{"formula": "ordered Cs0.75K0.25O2", "sg": "C2, no. 5", "xc": "PBEsol", "formation energy [eV per atom]": -0.8}
{"formula": "GeH3Cl", "sg": "Cmc21, no. 36", "case": "at p = 1 GPa", "xc": "MS0", "remark": "doubtful", "hole mass (harmonic mean over directions) [m_e]": 1.371}
{"formula": "ScAgHfSe4", "sg": "Imma, no. 74", "xc": "r2SCAN", "volume [Å³ per atom]": 25}
{"formula": "ordered Mg0.5Zn0.5Se", "sg": "P3m1, no. 156", "xc": "PBEsol", "elastic Debye temperature [K]": 245.8}
{"formula": "Ga4Al2P3As3", "sg": "Pm, no. 6", "case": "uniaxially strained by +3.6% along [100], zero transverse strain", "xc": "HSE06@PBE", "theoretical band gap [eV]": 1.7}
{"formula": "layered LiCrO2", "sg": "R-3m, no. 166", "case": "alternating spin-up and spin-down (10-11) planes", "experiment": "LiCrO2 (R-3m): ordered moment = 2.68 μB (for Cr, neutron diffraction)", "xc": "PBEsol", "largest spin moment on one atom [μB]": 2.233, "energy relative to the ferromagnetic start [meV per Cr atom]": -133.2}
{"formula": "monoclinic Cu2SiS3", "experiment": "band gap = 2.56 eV (powder)", "xc": "GLLB-SC", "theoretical band gap [eV]": 2.9}
{"formula": "MoCrPt6", "sg": "P4/mmm, no. 123", "xc": "r2SCAN", "magnetic moment [μB per atom]": 0.6}
{"formula": "SnZn7Se4Te4", "sg": "Pm, no. 6", "xc": "r²SCAN+rVV10", "formation energy [eV per atom]": -0.4}
{"formula": "AgSnSb", "sg": "P3m1", "xc": "PBEsol", "remark": "without LO-TO splitting", "highest zone-center phonon [cm⁻¹]": 134}
{"formula": "CdSc4Sb4Se", "sg": "R3m", "xc": "PBEsol", "remark": "doubtful", "hole mass (harmonic mean over directions) [m_e]": 1.446}
{"formula": "C10H16N2S2", "sg": "P-1, no. 2", "case": "at p = 1 GPa", "xc": "r²SCAN+rVV10", "theoretical smallest direct gap [eV]": 2.793}
{"formula": "Li2In2SiS6", "sg": "Cc", "xc": "PBEsol", "formation energy [eV per atom]": -0.9}
{"formula": "Sr2TeSeV4O16", "sg": "C2/m, no. 12", "case": "+0.5% strain applied along the [100] axis", "xc": "r2SCAN", "lattice constant a [Å]": 16.90, "lattice constant b [Å]": 5.714, "lattice constant c [Å]": 8.616, "density [g/cm³]": 3.835, "mean distance to the nearest neighbour [Å]": 1.806, "shortest distance from O to its first shell of neighbours [Å]": 1.646}
{"formula": "NbAu2Zn", "sg": "Fm-3m, no. 225", "xc": "PBEsol+DMFT", "largest lasting moment of a d shell in the paramagnet [μB]": 0.281, "largest instantaneous moment of a d shell [μB]": 1.834, "mass enhancement of the quasiparticles": 1.185}
{"formula": "AgGaSe2", "sg": "P3m1, no. 156", "case": "lattice fixed to that of AgGaS2", "experiment": "unstrained AgGaSe2 (chalcopyrite, I-42d): band gap = 1.8 eV (298 K)", "xc": "MS2", "theoretical band gap [eV]": 0.2}
{"formula": "Sr2NiPt3Si4", "sg": "P-4m2, no. 115", "xc": "AM05", "formation energy [eV per atom]": -0.9}
{"formula": "Fe3Rh4Si", "sg": "I4/mmm, no. 139", "xc": "PBEsol", "remark": "doubtful: it relaxed to a cell whose proportions differ from the given one's by over 8%", "formation energy [eV per atom]": -0.3}
{"formula": "MoRuCo", "sg": "P63/mmc, no. 194", "case": "lattice fixed to that of TaRuCo", "xc": "LDA", "largest spin moment on one atom [μB]": 0.000}
{"formula": "Ag4CuCl5", "sg": "R3m", "case": "+2.4% biaxial strain in the (0001) plane, other dimensions held", "xc": "AM05", "theoretical smallest direct gap [eV]": 0.592}
{"formula": "cubic ZnO2", "case": "+1% strain applied along the [110] axis", "xc": "PBEsol", "reflectance at 589 nm [%]": 13.93, "refractive index at 589 nm": 2.191, "extinction coefficient at 589 nm": 0.000, "refractive index at 193 nm": 2.136, "extinction coefficient at 193 nm": 0.569}
{"formula": "Bi2SbS2", "sg": "C2/m, no. 12", "case": "+3% isotropic strain within the (001) plane", "xc": "HSE06", "volume [Å³ per atom]": 30}
{"formula": "ScTi5Fe4Cu2", "sg": "I4/mmm, no. 139", "xc": "MACE-MPA-0 (machine-learned potential)", "remark": "without LO-TO splitting", "highest zone-center phonon [cm⁻¹]": 279}
{"formula": "Lu3O", "sg": "P63/mcm, no. 193", "xc": "HSE12s+SOC", "volume [Å³ per atom]": 22}
{"formula": "Li6UO6", "sg": "R-3m, no. 166", "xc": "r2SCAN", "remark": "doubtful", "hole mass (harmonic mean over directions) [m_e]": 2.525}
{"formula": "NbS", "sg": "P-6m2, no. 187", "case": "+2% isotropic strain within the (10-10) plane", "xc": "PBEsol", "density of states within about 0.2 eV of the Fermi level [states/eV per atom]": 0.622, "mean Fermi velocity [10⁵ m/s]": 5.768, "energy relative to the unstrained cell [meV/atom]": 13.99, "mean in-plane stress, positive in tension [GPa]": 7.205}
{"formula": "Sr2ZrTiO6", "sg": "P4/mmm", "case": "on the lattice of Ca2ZrTiO6", "xc": "r2SCAN", "remark": "doubtful", "electron effective mass [electron masses]": 0.70}
{"formula": "ordered KBr0.5I0.5", "sg": "P4/mmm, no. 123", "xc": "r2SCAN", "bulk modulus [GPa]": 14}
{"formula": "Sn7S6Se", "sg": "R-3", "xc": "PET-MAD-S 1.6 (machine-learned potential)", "remark": "without LO-TO splitting", "highest zone-center phonon [cm⁻¹]": 193}
{"formula": "Ca2ZnSn", "sg": "Fm-3m, no. 225", "xc": "r2SCAN", "longitudinal speed of sound in a polycrystal [km/s]": 4.363, "transverse speed of sound in a polycrystal [km/s]": 2.681, "elastic Debye temperature [K]": 295.1}
{"formula": "NiPtCuAl5", "sg": "P4mm, no. 99", "xc": "r2SCAN", "density [g/cm³]": 6.784, "mean distance to the nearest neighbour [Å]": 2.590, "lattice constant a [Å]": 2.843, "lattice constant c [Å]": 13.69, "mean distance from the Ni site to its 8 nearest neighbours [Å]": 2.467}
{"formula": "AlB2-type NbB2", "sg": "P6/mmm", "case": "+3% shear strain between [11-20] and [0001]", "experiment": "unstrained NbB2 (P6/mmm): band gap = 0 eV (a metal, no gap)", "xc": "LDA", "theoretical band gap [eV]": 0.0}